First-principles data

| Compound | Space group | System | Functional | Calculated energy band gap [eV] | experiment |
|---|---|---|---|---|---|
| rhombohedral Bi2Se3 | R-3m | sheet, 1 layer | DFT (LDA) | 0.81 | Bi2Se3 (tetradymite-type, 6 quintuple layers, R-3m): optical gap = 0.5 eV (few layers, film, 6 layers, optical absorption) |
| diamond (carbon) | - | (111)-oriented surface, H-terminated 6.2 Å slab | HSE06@PBE | 3.67 | bulk C (diamond, Fd-3m): band gap = 5.5 eV (bulk) |
| Al2In3P4Sb | Cm | - | DFT (PBEsol) | 0.35 | - |
| Al3NiRu | I4mm | (100)-oriented surface, film 9.2 angstroms in thickness | DFT (PBE) | 0.00 | - |
| ordered Ta0.5Nb0.5C | R-3m | (11-20)-oriented surface, film 7.9 angstroms in thickness | DFT (PBE) | 0.00 | - |
| As2In3P | Imm2 | (010)-oriented surface, film 19.2 angstroms in thickness | hybrid DFT (HSE06) | 1.26 | bulk As2In3P (alloy, F-43m): band gap = 0.7 eV (0 K, transmission edge and photoluminescence) |
| ordered WSe1.5S0.5 | Cm | two-dimensional (2D) nanosheet, 2 monolayers | HSE06@PBE | 1.69 | - |
| GeN4Si2 | P2_1/m | - | PBE+D3(BJ) | 3.73 | - |
| ordered Sn0.5Ge0.5N | Ima2 | - | HSE06+D3(BJ) | 1.12 | - |
| Ba2SnO4 | I4/mmm | (001) surface, 6.7 Å film | WC | 2.66 | - |
| AlGa4InN6 | Cm | (010)-oriented surface, film 4.9 angstroms in thickness | PBE0@PBE | 3.13 | - |
| Al3As4Ga2Sb | R3m | (11-20)-oriented surface, film 6.2 angstroms in thickness | PBE+D3(BJ) | 0.28 | - |